| Compound | Space group | Case | Method | Remark | Result | measured |
|---|---|---|---|---|---|---|
| Sc2Co21B6 | Fm-3m | - | PBE | - | a-axis length 10.54 Å | a = 10.542 Å (W2Cr21B6 type (tau)) |
| hexagonal AlNi4Y | P-6m2 | (10-10) in-plane biaxial strain of +2% | PBE | - | DOS within ~0.2 eV of EF 0.731 states/eV per atom; strain energy 8.157 meV atom⁻¹; average in-plane stress (tensile positive) 4.479 GPa | - |
| tetragonal AlGaSb2 | P-4m2 | - | RPBE | - | calculated band gap 0.32 eV | - |
| rhombohedral GaInSe2 | R3m | - | PBE+D2 | doubtful: it includes the strain energy of another functional's geometry | ΔHf -0.42 eV atom⁻¹ | - |
| orthorhombic Hf2CaBaO6 | Pmm2 | - | PBEsol | - | V/N 14.1 A^3/atom | - |
| SiSn | Imm2 | -2% uniaxial strain along [100] | PBEsol | - | a-axis length 4.135 Å; b-axis lattice constant 4.253 Å; unit-cell parameter c 30.20 Å; ρ 4.589 g/cm^3; mean nearest-neighbour distance 2.547 Å; distance from silicon to the closest atom in its first coordination shell 2.418 Å | - |
| AuCu3-type Pd3Sc | - | - | PBEsol | - | a-axis length 3.944 Å; ρ 9.858 g/cm^3; mean nearest-neighbour distance 2.789 Å | a = 3.982 Å (diffraction) |
| rhombohedral Cu3AgOS | R3m | - | PBE+U+D3 | - | B0 61 GPa | - |